Calculated properties

HgZnTe2 (P3m1) by PET-OMat-S+D3(BJ) (machine-learned potential) -> volume 31.6 A^3/atom
Nb1 O8 Ti2 W1 (No. 10), biaxially strained by +1% in the (010) plane by PET-OMAD-S (machine-learned potential) -> volume 11.0 A^3/atom
Al3 Ga1 In4 N8 (No. 156) by DFT-PBEsol -> volume 13.0 A^3/atom
Ni2AsSb (P-6m2) by PBE+D2 -> volume 15.6 A^3/atom
Al3 Cu1 Nb2 Ru4 (No. 38), biaxially strained by +0.8% in the (010) plane by DFT (LDA) -> volume 14.0 A^3/atom
zinc blende GaAs, biaxially strained by -2.4% in the (001) plane by Tersoff (force field) -> volume 21.9 A^3/atom [lab value: unstrained GaAs (F-43m): volume = 22.59 Å³/atom (diffraction)]
orthorhombic ZnSiN2 (Pna21) by DFT (LDA) -> volume 10.0 A^3/atom
Cu4 Na1 Sb2 (No. 166) by DFT-r2SCAN -> volume 18.9 A^3/atom
In4 N1 P1 Sb2 (No. 160) by optB88-vdW -> volume 28.8 A^3/atom
Mo1 Se4 W1 (No. 187), biaxially strained by +2.4% in the (0001) plane by PBE+D3(BJ) -> volume 20.6 A^3/atom
cubic CsSnI3 (Pm-3m) by DFT-PBE -> volume 51.1 A^3/atom [lab value: CsSnI3 (Pnma): volume = 43.59 Å³/atom (300 K, diffraction)]
Li1 O5 Ti1 W1 (No. 38) by DFT-PBEsol -> volume 11.6 A^3/atom
NbMo2 (Fmmm) by DFT-PBE -> volume 16.5 A^3/atom
Ge9Si (R3m), -1% biaxial strain in the (0001) plane by DFT-PBEsol -> volume 22.1 A^3/atom
HfTi3O8 (C222) by DFT-PBEsol -> volume 12.0 A^3/atom
ZrTiSn2Te8 (P2/m), +0.8% biaxial strain in the (100) plane by PBE+D3(BJ) -> volume 29.6 A^3/atom
Ge1 O12 Si4 Sn1 (No. 5), at 8 GPa by PET-OMat-S+D3(BJ) (machine-learned potential) -> volume 11.4 A^3/atom
Er4 Ge6 Ni5 (No. 36) by DFT-PBE -> volume 17.8 A^3/atom
L12 TaIr3 (No. 221) by DFT-r2SCAN -> volume 14.9 A^3/atom [lab value: volume = 14.67 Å³/atom (diffraction)]
ScAlN2 (P3m1) by DFT-PBE -> volume 12.6 A^3/atom
TiNbRu4Al2 (R-3m), +0.5% biaxial strain in the (0001) plane by PET-OMat-S (machine-learned potential) -> volume 14.6 A^3/atom
rock-salt RbF (Fm-3m) by MACE-MPA-0 (machine-learned potential) -> volume 23.4 A^3/atom [lab value: volume = 22.43 Å³/atom (diffraction)]
Ir2 O8 Ru1 Ti1 (No. 35), [010] axis strained uniaxially by -1.6% by SevenNet-0 (machine-learned potential) -> volume 10.8 A^3/atom
EuNbF7 (P21/m) by PBE+U -> volume 13.9 A^3/atom